Simulation summary

At the r²SCAN+rVV10 level, hexagonal CoPd4Sb2 (space group P63cm) shows an average volume per atom of 16 Å^3/atom.
At the r2SCAN level, rhombohedral Th2BeSi (space group R3m) (remark: the magnetic order is undecided) shows a maximum atomic magnetic moment μ_max of 0.09 μB, a saturation magnetization of 0.01 T and a magnitude of the spin polarization at the Fermi level of 2 %.
According to r2SCAN, tetragonal U2TiC2 (space group I4/mmm) has an average volume per atom of 17 Å^3/atom.
According to r²SCAN+rVV10, RuPoBr6 (space group Fdd2) has a density ρ of 5.27 g/cm³, a signed distance to the hull of all other phases (positive above) of 37 meV atom⁻¹ and a cohesive energy Ec of 2.67 eV/atom.
According to r2SCAN, monoclinic Ag2ScRuO5 (space group Cm) has an average volume per atom of 13 Å^3/atom.
At the r²SCAN+rVV10 level, triclinic C3Sb4 (space group P-1) shows a computed energy gap of 0.0 eV.
At the r²SCAN+rVV10 level, triclinic MnFeSnSe3 (space group P-1) shows a density ρ of 5.55 g/cm³, a signed distance to the hull of all other phases (positive above) of 82 meV atom⁻¹ and a cohesive energy Ec of 3.84 eV/atom.
According to r2SCAN, rhombohedral BiAlO3 (space group R3c) has a formation energy from the elements of -2.3 eV/atom.
At the r²SCAN+U level, perovskite YTiO3 shows an incompressibility of 188 GPa. As measured, it has a bulk modulus of 163 GPa (GdFeO3-type perovskite, isothermal, from high-pressure compression).
At the r2SCAN level, rhombohedral In3O4 (space group R3m) shows a computed smallest direct band-gap energy Eg,dir of 0.44 eV.
At the r2SCAN level, hexagonal NiPt (space group P63/mmc) shows a maximum atomic magnetic moment μ_max of 0.95 μB, a saturation magnetization of 0.50 T, a magnitude of the spin polarization at the Fermi level of 78 % and an energy advantage of parallel spin alignment over the best alternative arrangement of 23 meV per magnetic atom. Measurements on Ni0.5Pt0.5 (alloy, Fm-3m) find an ordered moment of 0.28 μB (for Ni, magnetic diffuse neutron scattering) and a saturation moment per atom of 0.22 μB (average moment per atom).
At the r2SCAN level, Sr3SnOSe4 (space group Cmc21) shows a net magnetization of 0.0 μB per atom.
According to r2SCAN, orthorhombic Y2Fe4AlSi3 (space group Amm2) has a maximum atomic magnetic moment μ_max of 2.58 μB, a saturation magnetization of 0.70 T, a magnitude of the spin polarization at the Fermi level of 6 % and an energy advantage of parallel spin alignment over the best alternative arrangement of 6 meV per magnetic atom.
According to r²SCAN+rVV10, triclinic Cu2Sn2O5 (space group P1) has a maximum atomic magnetic moment μ_max of 0.56 μB and a magnitude of the spin polarization at the Fermi level of 57 %.
At the r2SCAN level, CsMnTe2 (space group I-4m2) shows a formation energy from the elements of -0.8 eV/atom.
According to HSE06, NaIn4Ru3O14 (space group C2) has a computed energy gap of 2.0 eV.
At the r2SCAN level, alpha-Cu2V2O7 shows a maximum atomic magnetic moment μ_max of 0.65 μB, a saturation magnetization of 0.00 T and an energy advantage of parallel spin alignment over the best alternative arrangement of -10 meV per magnetic atom. Experiment gives it an ordered moment of 0.84 μB (for Cu, 5 K, neutron powder diffraction).
According to r²SCAN+rVV10, triclinic GaNbMoO7 (space group P-1) has a formation energy from the elements of -2.4 eV/atom.
At the r2SCAN level, BiOF (space group R3) shows a computed energy gap of 3.2 eV. Experiment gives BiOF (P4/nmm) a band gap of 3.4 eV.
At the r2SCAN level, monoclinic Cu2HfO5 (space group P21) shows a computed energy gap of 0.7 eV.
At the r2SCAN level, SrRu2O6 (space group Pnma) shows a formation energy from the elements of -1.6 eV/atom.
At the r2SCAN level, orthorhombic Al2Si (space group Pmma) shows a density ρ of 2.61 g/cm³, a signed distance to the hull of all other phases (positive above) of 28 meV atom⁻¹, a cohesive energy Ec of 3.92 eV/atom and a total density of states (TDOS) at EF of 0.24 per eV per atom.
According to G0W0@HSE06 with spin-orbit coupling, trigonal InSn2Te (space group P-3m1) (start: HSE06) has a G₀W₀ margin of the topological class of 0.00 eV and an E_inv (G0W0, negative for inverted bands) of -0.08 eV.
According to derived from r²SCAN and from diffusion Monte Carlo on cohesion (with LDA's fixed nodes), orthorhombic LiBe3BO5 (space group Pmn21) has a cohesive energy density (CED) from diffusion quantum Monte Carlo of 0.865 eV/Å³.